simple cubic Sb: theory against experiment

### Lattice constant a
| source | value | notes |
|---|---|---|
| DFT-LDA | 3.04 Å | calculated |
| PBE+D3(BJ) | 3.061 Å | calculated |
| DFT (PBEsol) | 3.063 Å | calculated |
| DFT (PBE) | 3.108 Å | calculated |
| r2SCAN meta-GGA | 3.094 Å | calculated |
| lab | 3.16 Å | diffraction |

### Volume
| source | value | notes |
|---|---|---|
| LDA+SOC | 28.33 Å³/atom | calculated |
| revPBE+D3 | 29.44 Å³/atom | calculated |
| WC | 28.82 Å³/atom | calculated |
| MACE-MPA-0 (machine-learned potential) | 29.97 Å³/atom | calculated |
| AM05 | 28.72 Å³/atom | calculated |
| optB88-vdW | 30.41 Å³/atom | calculated |
| LAK | 31.5 Å³/atom | calculated |
| PW91 | 30.85 Å³/atom | calculated |
| MS2 | 28.38 Å³/atom | calculated |
| DFT (PBEsol) | 28.75 Å³/atom | calculated |
| PBEsol+D3(BJ) | 27.39 Å³/atom | calculated |
| r2SCAN meta-GGA | 29.42 Å³/atom | calculated |
| CHGNet 0.3.0 (machine-learned potential) | 30.23 Å³/atom | calculated |
| PET-OMat-S (machine-learned potential) | 29.62 Å³/atom | calculated |
| lab | 31.55 Å³/atom | diffraction |